HgMg3S3Se (space group P3m1)
functional: WC
formation energy: -1.12 eV/atom

SnInAg$_9$Sb (space group P4mm, no. 99), +0.8% uniaxial strain parallel to [110]
functional: SevenNet-l3i5 (machine-learned potential)
energy relative to the unstrained cell: 0.110 meV/atom
uniaxial stress, positive in tension: 0.222 GPa

β-germanium(IV) nitride (space group P6$_3$/m, no. 176), (0001) plane strained biaxially by +3%, remaining dimensions unchanged
functional: DFT (PBE)
remark: doubtful
hole mass (harmonic mean over directions): 3.101 m_e

Si$_8$C$_3$Ge$_5$ (space group Cm, no. 8)
functional: DFT (PBEsol)
volume: 16.8 Å³/atom

Sn$_2$CuAgNi$_4$ (space group R$\bar{3}$m, no. 166)
functional: DFT (PBE)
lattice constant a: 4.302 Å
lattice constant c: 21.22 Å
density: 9.429 g/cm³
mean distance to the nearest neighbour: 2.573 Å
shortest distance from Cu to its first shell of neighbours: 2.530 Å
longest distance from Cu to its first shell of neighbours: 2.614 Å

NiCrP$_2$ (space group P$\bar{3}$m1, no. 164)
functional: PET-OMat-S (machine-learned potential)
bulk modulus: 160 GPa

Hg$_2$MnF$_6$ (space group P4$_2$/mnm, no. 136)
functional: PBE+U
largest spin moment on one atom: 4.660 μB

zinc-blende titanium monocarbide
functional: DFT (PBE)
volume: 13.2 Å³/atom
measured: TiC (Fm-3m): volume 10.13 Å³/atom (diffraction)

indium(III) nitride, -0.75% (10$\bar{1}$0) biaxial strain
functional: DFT (PBE)
energy relative to the unstrained cell: 1.345 meV/atom
mean in-plane stress, positive in tension: -1.579 GPa

Co$_2$Nb (space group Fd$\bar{3}$m, no. 227)
functional: DFT (PBE)
density of states within about 0.2 eV of the Fermi level: 1.573 states/eV per atom

δ-molybdenum mononitride (space group P6$_3$mc, no. 186), +0.5% (0001) biaxial strain
functional: DFT-LDA
density of states within about 0.4 eV of the Fermi level: 0.406 states/eV per atom

MnO (space group P42/mmc)
functional: RPBE+U
remark: not the ground state; doubtful
volume: 14.6 Å³/atom
measured: MnO (Fm-3m): volume 10.97 Å³/atom (diffraction)

Al$_3$As$_2$Sb (space group Imm2, no. 44)
functional: BLYP
calculated smallest direct gap: 1.308 eV

Zr$_2$HfCN$_2$ (space group P3m1, no. 156)
functional: DFT (PBEsol)
density of states within about 0.2 eV of the Fermi level: 0.284 states/eV per atom

MoP (space group P-6m2), +2% biaxial strain in the (10-10) plane
functional: vdW-DF-cx
density of states within about 0.2 eV of the Fermi level: 0.393 states/eV per atom
mean Fermi velocity: 6.164 10⁵ m/s
energy relative to the unstrained cell: 16.01 meV/atom
mean in-plane stress, positive in tension: 8.899 GPa

Ni$_9$Na$_5$As$_7$ (space group P$\bar{6}$, no. 174)
functional: DFT (PBE)
formation energy: -0.29 eV/atom